Computed values

cubic nickel disilicide (space group Fm-3m) by PBE => N(E) within ~0.2 eV of EF 0.304 states/eV per atom, average Fermi velocity 6.914 10⁵ m/s, direction-averaged Drude plasma frequency 5.670 eV, mean ρ0 × λ over crystal directions 12.45 10⁻¹⁶ Ω m²; vs experiment: plasma energy = 4.6 eV
hexagonal InCuAg2 (space group P-6m2) by r²SCAN+D3(BJ) => N(E) within ~0.2 eV of EF 0.246 states/eV per atom, average Fermi velocity 11.15 10⁵ m/s